MgGa2SiN4 (Pmn21) | r²SCAN | mean atomic volume 11 A^3/atom
WSn2 (Fddd, orthorhombic) | r²SCAN | mean atomic volume 21 A^3/atom
La2MgNiO6 (C2/m, monoclinic) | r²SCAN+U+rVV10 | mean atomic volume 11 A^3/atom
Ba5Ta4O15 (P-3m1) | r²SCAN+rVV10 | mean atomic volume 14 A^3/atom [experimental value: volume 14.23 Å³/atom (diffraction)]
Tb3Au3Ga8 (Immm) | r²SCAN | mean atomic volume 19 A^3/atom
AlSiTe (R-3m, rhombohedral) | HSE06 | mean atomic volume 29 A^3/atom
SrCaMgBi2 (Cmc2_1, orthorhombic) | r²SCAN+rVV10 | mean atomic volume 33 A^3/atom
rhombohedral perovskite lanthanum aluminium oxide | HSE06 | mean atomic volume 11 A^3/atom [experimental value: volume 11.05 Å³/atom (diffraction)]